When a neutral Se-on-Te antisite in PtSeTe (P3m1) (27-atom cell, from the pure elements) is calculated with PBE (remark: doubtful: it includes the strain energy of another functional's geometry), the formation energy E_f is -0.15 eV. We ran PBEsol on sodium iron arsenide (P4/nmm) (remark: doubtful) and found that its N(E) within ~0.2 eV of E_F is 0.512 states/eV per atom. When a (111) slab of fluorite-type cobalt disilicide (Fm-3m) (t_film = 9.2 Å) is calculated with revPBE, the E_vac − E_F is 5.02 eV. Experiment gives CoSi2 (Fm-3m) a work function of 4.4 eV. When O replacing N in Ta2CN (Pmma) (site fraction 1/8) is calculated with r2SCAN, the lattice parameter a is 5.781 Å, the b-axis lattice constant is 2.994 Å, the cell length c is 5.191 Å, the mean distance between the dopant and its 6 nearest neighbours is 2.301 Å and the ΔV/V (per-atom volumes) is -0.037 %. When Sn replacing Ga in In2GaP2As (Imm2) (site fraction 1/5) is calculated with mBJ, the calculated widest DOS gap near the Fermi level E_F is 1.095 eV and the calculated energy of the lowest unoccupied state relative to the highest occupied state is 0.000 eV. We ran PBEsol on a (001) slab of B19 WIr (Pmma) (t_film = 19.4 Å) and found that its N(E) within ~0.2 eV of E_F is 0.759 states/eV per atom. We ran LDA on the (10-10) surface of CoAgSb2 (P-3m1) (10.4 Å film) and found that its N(E) within ~0.2 eV of E_F is 0.627 states/eV per atom. We ran PBEsol on N replacing O (site 1 of 3) in ordered Ge0.25Si0.75O2 (C2/m) (doped with 4.17% nitrogen) and found that its total spin moment per cell is 1 μ_B and its maximum spin magnetic moment on a single atom is 0.527 μ_B. We ran LDA on a (11-20) slab of CdHgSSe (R3m) (t_film = 4.2 Å) and found that its electron affinity (EA) is 4.32 eV. We ran PET-OMat-S (machine-learned potential) on a (010) slab of HfPtSi (Pnma) (t_film = 5.8 Å) and found that its surface formation energy is 2.11 J/m2. When the (11-20) surface of CoCu (P-6m2) (7.4 Å film) is calculated with PBE, the total magnetic moment per atom is 0.82 μB per atom. When the (100) surface of LaNi2Ge2 (I4/mmm) (6.2 Å film) is calculated with PBEsol, the surface formation energy is 1.50 J/m2. We ran PET-OMat-S (machine-learned potential) on ordered Hf0.5Zr0.5O2 (Pmmn) and found that its volume is 11.4 Å³ per atom. We ran PBE+U on Cd3Zn2S3Se2 (R3m) and found that its average electron effective mass is 0.12 mₑ. We ran PBE on TiTaAl4 (Amm2) and found that its volume is 16.3 Å³ per atom. We ran LDA on Ca replacing Na in NaCrSe2 (R-3m) (site fraction 1/7) (remark: doubtful: the moment doesn't fit the electron count, so bands are partly filled on this k-mesh) and found that its calculated widest DOS gap near the Fermi level E_F is 0.536 eV and its calculated energy of the lowest unoccupied state relative to the highest occupied state is 0.000 eV. We ran PBEsol+D3(BJ) on a nanosheet of BiInTe3 (C2/m) (thickness of 2 layers) (remark: doubtful: it includes the strain energy of another functional's geometry) and found that its cleaving energy is 0.79 J/m2. When Pt6Si2Ge (P-6) is calculated with PET-OMat-S (machine-learned potential) (remark: doubtful: the cell and its end members may not have kept one structure), the E_mix (ref. Pt2Si and Pt2Ge, both P-62m) is -8.109 meV per atom. When a (11-20) slab of ordered Ta0.5Nb0.5C (P-6m2) (t_film = 4.6 Å) is calculated with MACE-MPA-0 (machine-learned potential), the surface formation energy is 2.31 J/m2. We ran EAM (force field) on a (110) slab of silver (t_film = 8.5 Å) and found that its surface formation energy is 0.76 J/m2. Experimentally, Ag (Fm-3m) has a mean surface energy of 1.13 J/m² (solid-vapor interface). We ran PET-MAD-S 1.6+D3(BJ) (machine-learned potential) on the (010) surface of GeSi2N4 (P21/m) (7.4 Å film) and found that its surface formation energy is 2.96 J/m2. We ran SevenNet-0 (machine-learned potential) on a (010) slab of Sc2In2AlN5 (Imm2) (t_film = 4.6 Å) and found that its surface formation energy is 0.64 J/m2. When a (0001) slab of Rh3Al (P63/mmc) (t_film = 6.5 Å) is calculated with PBEsol, the E_vac − E_F is 4.92 eV. We ran PBE on InAlPSb (Pm) and found that its volume is 28.0 Å³ per atom. We ran HSE06@PBE on a sheet of orthorhombic GeS (Pnma) (4 layers) and found that its ionization energy is 5.21 eV. Experiment gives GeS (orthorhombic (GeS-type, Pnma)) an ionisation energy of 5.7 eV (photoemission). We ran WC on HfTi2VO8 (Cm) and found that its maximum spin magnetic moment on a single atom is 0.920 μ_B. When tellurium-I is calculated with PBEsol, the lattice parameter a is 4.303 Å and the cell length c is 5.950 Å. In experiments on Te (P3121), a = 4.45 Å (hex). When a neutral Cu vacancy in Cu2GaAlO4 (C2/m) (under +2.4% of biaxial strain in the (10-10) plane, 32-atom cell) is calculated with PBEsol (remark: doubtful), the total spin moment per cell is 1 μ_B. When wurtzite ZnTe (P63mc) is calculated with rev-vdW-DF2, the calculated lowest direct bandgap is 1.015 eV. Experiment gives ZnTe (P63mc) a band gap of 2.3 eV (nanostructure, micro-photoluminescence of single nanowires at room temperature). We ran WC on a sheet of MnI2 (P-3m1) (2 layers) (remark: not the ground state) and found that its total magnetic moment per atom is 1.67 μB per atom. We ran PBEsol on MoSi7C8 (R3m) and found that its N(E) within ~0.4 eV of E_F is 0.121 states/eV per atom. We ran rev-vdW-DF2 on a nanosheet of ordered MoS0.5Te1.5 (Pmc21) (thickness of 2 layers) and found that its calculated E_g is 0.67 eV.